Calculated properties

optB88-vdW gives AlNi2 (space group Fd-3m) a density of states N(E) averaged over approximately E_F ± 0.2 eV of 1.121 states/eV per atom. HISS predicts that Ta3Ru (space group P4/mmm) has a density of states N(E) averaged over approximately E_F ± 0.2 eV of 0.282 states/eV per atom and an avg. Fermi velocity v_F of 7.551 10⁵ m/s. r2SCAN gives hcp cobalt (+2% uniaxial strain along [1-100]) a density of states N(E) averaged over approximately E_F ± 0.2 eV of 0.776 states/eV per atom, a spin polarisation near the Fermi level of -67.63 %, a maximum atom-resolved spin moment of 1.846 μB, a strain-induced change in total energy of 2.741 meV atom⁻¹ and a uniaxial stress σ (positive in tension) of 4.087 GPa. In experiments on unstrained Co (P63/mmc), the ordered moment is 1.71 μB (powder, for Co). PBEsol gives Ta5W (space group P-3m1) a density of states N(E) averaged over approximately E_F ± 0.2 eV of 1.118 states/eV per atom. LDA predicts that MgCu2Zn4 (space group I4/mmm) has a density of states N(E) averaged over approximately E_F ± 0.2 eV of 0.306 states/eV per atom. PBEsol gives ordered Hf0.25Ti0.75 (space group Cmcm) a density of states N(E) averaged over approximately E_F ± 0.2 eV of 1.133 states/eV per atom. rev-vdW-DF2 gives WZr4 (space group I4/m) (on the lattice of Ti4W) a density of states N(E) averaged over approximately E_F ± 0.2 eV of 1.101 states/eV per atom. HSE06 predicts that Zr3C2 (space group P-3m1) (+0.75% biaxial strain in the (11-20) plane) has a density of states N(E) averaged over approximately E_F ± 0.2 eV of 0.425 states/eV per atom, a strain-induced change in total energy of 1.700 meV atom⁻¹ and a mean in-plane stress (negative in compression) of 2.288 GPa.